Calculated properties

Task: estimate the DFT (PBEsol) result for AuPb3 in I-42m.
Answer: ΔEf -0.05 eV/atom
When AuPb3 (I-42m) is measured, the formation enthalpy is -6.399 kJ/mol (298 K, drop solution calorimetry in liquid lead).

Task: estimate the r2SCAN meta-GGA result for SnSc₂P in R3̄m.
Answer: ΔEf -1.16 eV/atom

Q: What does r2SCAN meta-GGA give for BaAg2SiS4 in I222?
A: The ΔEf is -1.07 eV/atom.

Task: estimate the r2SCAN meta-GGA result for Fe₃Mn₂Ge in P6₃/mmc.
Answer: ΔEf -0.02 eV/atom

Q: What does PBE0 give for LaSrCsF₆ in I4mm?
A: The ΔEf is -3.89 eV/atom.

Task: estimate the r²SCAN+rVV10 result for Au₃Ni in P4/mmm.
Answer: ΔEf 0.05 eV/atom

Q: What does r2SCAN meta-GGA give for MgHg2O3 in Cmc21?
A: The ΔEf is -1.11 eV/atom.

Task: estimate the r2SCAN meta-GGA result for Ti₅BSb₃ in P6₃/mcm.
Answer: ΔEf -0.67 eV/atom

Q: What does r²SCAN+U give for Fe-langasite Fe₃Sr₃SbSi₂O₁₄?
A: The ΔEf is -2.60 eV/atom.

Q: What does r2SCAN meta-GGA give for LuSe2 in C2/m?
A: The ΔEf is -1.68 eV/atom.

Task: estimate the r²SCAN+U result for bismuth manganite in C2/c.
Answer: ΔEf -1.68 eV/atom

Q: What does HSEsol give for InZnAsTe in R3m?
A: The ΔEf is -0.45 eV/atom.